When InGa2AlO6 (R3) is calculated with SevenNet-0 (machine-learned potential), the heat of formation is -2.05 eV/atom.
We ran PBE on SiC3 (C2) and found that its heat of formation is 0.89 eV/atom.
When Ag2CO3 (P6_3/mmc, hexagonal) is calculated with MACE-MPA-0+D3(BJ) (machine-learned potential), the heat of formation is -0.79 eV/atom. In experiments on Ag2CO3 (P21/m), the formation enthalpy is -0.8637 eV/atom (298 K).
When HCdOCl (P6_3mc, hexagonal) is calculated with r2SCAN+rVV10 (remark: doubtful: it includes the strain energy of another functional's geometry), the heat of formation is -1.33 eV/atom. In the lab, HCdOCl (P63mc) shows a formation enthalpy of -498 kJ/mol (powder, 298 K, observed value from the National Bureau of Standards thermochemical tables).
When GaScSb2SeTe5 (Pm, monoclinic) is calculated with PBE+SOC (remark: doubtful: it includes the strain energy of another functional's geometry), the heat of formation is -0.43 eV/atom.
We ran MACE-MPA-0 (machine-learned potential) on CoNiSi2 (P2_1, monoclinic) and found that its heat of formation is -0.54 eV/atom.
We ran SevenNet-l3i5+D3(BJ) (machine-learned potential) on La3YO4I4 (I4mm) and found that its heat of formation is -2.98 eV/atom.
When a two-dimensional crystal of 4Hc-TaSe2 (P6_3mc, hexagonal) (1-layer) is calculated with LDA (remark: doubtful: it includes the strain energy of another functional's geometry), the heat of formation is -0.77 eV/atom.
We ran PBEsol on GaAl3N4 (Cm, monoclinic) and found that its heat of formation is -1.29 eV/atom.
We ran vdW-DF-cx on Co3Cu2 (Immm, orthorhombic) (remark: doubtful: it includes the strain energy of another functional's geometry) and found that its heat of formation is 0.12 eV/atom.
When Cd2SnO4 (Pbam, orthorhombic) is calculated with MACE-MPA-0 (machine-learned potential), the heat of formation is -1.48 eV/atom.
When GaYO3 (R-3c, rhombohedral) is calculated with LAK (remark: doubtful: it includes the strain energy of another functional's geometry), the heat of formation is -3.00 eV/atom.
When InGaTe2 (I4/mcm, tetragonal) is calculated with PET-OMAD-S (machine-learned potential), the heat of formation is -0.27 eV/atom.
When Cd2AlCr3S8 (R-3m) is calculated with PBE, the heat of formation is -0.79 eV/atom.
When nisbite (NiSb2) is calculated with MACE-MPA-0 (machine-learned potential), the heat of formation is -0.21 eV/atom. In experiments on NiSb2 (Pnnm), the formation enthalpy is -74.1 kJ/mol, or -0.256 eV/atom (ε).
When zinc-blende ZnTe is calculated with SCAN (remark: doubtful: it includes the strain energy of another functional's geometry), the heat of formation is -0.48 eV/atom. As measured, it has a formation enthalpy of -120 kJ/mol (zincblende (B3), 298 K).